Simulation summary

AgLi$_{2}$Bi (No. 225) by DFT-PBEsol (remark: doubtful: the cell's symmetry or starting geometry may have kept it from a lower structure) -> volume 18.0 Å³ per atom [observed: AgLi2Bi (F-43m): volume = 19.10 Å³/atom (diffraction)]
ZrVSiGe (Pmm2) by MACE-MPA-0 (machine-learned potential) (remark: doubtful: it relaxed to a cell whose proportions differ from the given one's by over 8%) -> energy of formation -0.35 eV per atom